tetragonal Mo<sub>2</sub>RuTi<sub>2</sub> (I4/mmm, No. 139); DFT-r2SCAN; softest optical mode frequency at q = 0 (negative if unstable): 127.8 cm^-1
AlAsO4 (Cmmm); DFT-PBEsol; hole effective mass (harmonic mean over directions): 1.246 m₀; Voigt–Reuss–Hill shear modulus: 147.9 GPa; isotropic Young's modulus in the Voigt–Reuss–Hill (VRH) scheme: 363.2 GPa; Poisson's ratio (Hill): 0.228; polycrystalline longitudinal sound velocity: 9.075 km/s
Pd7Cd (Fm-3m); DFT-r2SCAN; volumetric mass density: 11.59 g/cc; average nearest-neighbor distance: 2.790 Å; cell parameter a: 7.891 Å; average Cd-site bond length (12 nearest neighbors): 2.790 Å
tetragonal HI<sub>2</sub>Tl (I4/mcm, No. 140); DFT-HSE06; computed bandgap: 2.6 eV
Sr4AsBiO (I4mm), on the lattice of Sr4PBiO; DFT-HSE06; computed lowest direct band-gap energy E<sub>dir</sub>: 1.745 eV
orthorhombic La<sub>2</sub>NO<sub>3</sub>Pt<sub>2</sub> (Fmmm, No. 69); DFT-PBEsol; volume: 14 Å³ per atom
HfMoSn (I4mm); DFT-PBEsol; volume: 19 Å³ per atom
cubic Cl<sub>6</sub>Cs<sub>2</sub>NaRh (Fm-3m, No. 225); DFT-r2SCAN; volumetric mass density: 3.667 g/cc; average nearest-neighbor distance: 2.665 Å; cell parameter a: 10.31 Å; average Na-site bond length (6 nearest neighbors): 2.788 Å
dolomite C<sub>2</sub>CaMgO<sub>6</sub> (R-3, No. 148), +1.5% uniaxial strain along [0001]; DFT-PBEsol; volume: 11 Å³ per atom [lab value: unstrained C2CaMgO6 (R-3): volume = 10.67 Å³/atom (diffraction)]
tetragonal Ca<sub>4</sub>MgO<sub>5</sub> (I4/m, No. 87); DFT-PBEsol; softest optical mode frequency at q = 0 (negative if unstable): -57.30 cm^-1
cubic AlLaMgY (F-43m, No. 216); DFT-HSE06; volume: 27 Å³ per atom
HfZrSn2As2 (P4mm); SevenNet-l3i5 (machine-learned potential); Voigt–Reuss–Hill shear modulus: 28.68 GPa; isotropic Young's modulus in the Voigt–Reuss–Hill (VRH) scheme: 79.24 GPa; C<sub>11</sub>: 155.6 GPa; C<sub>12</sub>: 108.7 GPa; C<sub>13</sub>: 80.99 GPa; C<sub>33</sub>: 152.4 GPa
AgCu2PS4 (Pmn21), +0.8% biaxial strain in the (001) plane; DFT-PBEsol (remark: doubtful); one-third of the trace of the high-frequency dielectric tensor: 9.371; directionally averaged long-wavelength refractive index: 3.061
rhombohedral AgCaITe (R-3m, No. 166); DFT (LDA); hole effective mass (harmonic mean over directions): 0.455 m₀
monoclinic Li<sub>2</sub>Se<sub>5</sub>Sr<sub>2</sub>Th (C2/m, No. 12); DFT-PBEsol; static dielectric constant: 16
HfZrNi2 (Amm2); revTPSS (remark: doubtful: it includes the strain energy of another functional's geometry); E<sub>f</sub>: -0.5 eV/atom